Calculated properties

[r²SCAN] Ge3 K1 Sn2 [Cmcm]: calculated band gap = 0.00 eV
[HSE] P1 Pt15 S15 Tc1 [P1]: calculated band gap = 0.89 eV
[G0W0 with spin-orbit coupling] ordered Hg0.25Cd0.75Te [Amm2]: calculated band gap = 1.06 eV [measured: Hg0.25Cd0.75Te (alloy, F-43m): optical gap 1.15 eV (film, electrodeposited as x = 0.72, annealed at 300 C with Hg loss, optical absorption)]
[r²SCAN+U] Mn2 O12 Pb1 Ti3 [P-421m]: calculated band gap = 1.13 eV
[HSE] Hf2NbO2N3 [Cmcm]: calculated band gap = 2.58 eV
[HSE] Mo8 N12 Na3 [C2/m]: calculated band gap = 0.00 eV
[r²SCAN] Ni2 Sn1 Zr1 [Fm-3m]: calculated band gap = 0.00 eV [measured: band gap 0 eV (Heusler, a metal, no gap)]
[HSE] lutetium(III) selenide (Lu2Se3) [Ia-3]: calculated band gap = 2.75 eV
[HSE] ruthenium tetroxide (RuO4) [I-43m]: calculated band gap = 3.50 eV
[r²SCAN+rVV10] Sb3AsS6 [Pmc21]: calculated band gap = 1.04 eV
[HSE] RbNaCa2I6 [C2/m]: calculated band gap = 4.70 eV
[HSE] Ag1 In1 Mg1 Se3 [Cm]: calculated band gap = 1.21 eV
[r²SCAN+rVV10] K3 Sn1 Te3 [C2/m]: calculated band gap = 1.53 eV
[HSE] Cd1 Mg1 O4 Pt1 [P1]: calculated band gap = 2.64 eV
[HSE] Cl9 Cu2 H4 Li2 Mg2 P1 [P1]: calculated band gap = 4.29 eV
[r²SCAN+rVV10] calcium thioaluminate (CaAl2S4) [P-3m1]: calculated band gap = 2.28 eV [measured: CaAl2S4 (Fddd): band gap 4.83 eV (single crystal, 13 K, optical absorption)]
[HSE] O12 Rb4 Si5 [P-4]: calculated band gap = 5.99 eV
[GW (G0W0@r²SCAN)] Bi1 Hf7 O32 Zr8 [Cmm2], start: r²SCAN: calculated band gap = 2.67 eV
[HSE] Er4 Ga1 Na3 O32 Pd24 [Im-3] (remark: 4f levels left out): calculated band gap = 0.52 eV
[HSE] As1 N1 Th1 Zn1 [Pmmn]: calculated band gap = 1.35 eV
[HSE] Hg1 P4 Sn2 Zn1 [I-4]: calculated band gap = 1.06 eV
[r²SCAN+rVV10] ordered InAs0.875P0.125 [F-43m]: calculated band gap = 0.23 eV
[HSE] O11 P2 Si3 [P-3c1]: calculated band gap = 7.44 eV
[r²SCAN+rVV10] strontium nitrate (Sr(NO3)2) [P21/m], no spin: calculated band gap = 3.74 eV
[HSEsol] Ba16InAl7TaSb7S40 [Cm]: calculated band gap = 1.64 eV
[HSE] O4 Sb1 Ta1 [Pnna]: calculated band gap = 4.18 eV [measured: O4 Sb1 Ta1 (phase not stated): band gap 3.7 eV (powder)]
[HSE] TaW2MoTcO15 [P-1]: calculated band gap = 2.62 eV
[HSE] mullite-type Bi2Ga4O9: calculated band gap = 4.32 eV [measured: band gap 2.75 eV (powder)]
[HSE] Na2Si4O9 [P-1]: calculated band gap = 6.22 eV
[HSE] BaSe3S4 [P3]: calculated band gap = 2.17 eV
[HSE] CdZn(NH2)F3 [Pmn21]: calculated band gap = 4.44 eV
[HSE] Hf1 La2 Mg2 O12 W1 Zn2 [P2/c]: calculated band gap = 3.84 eV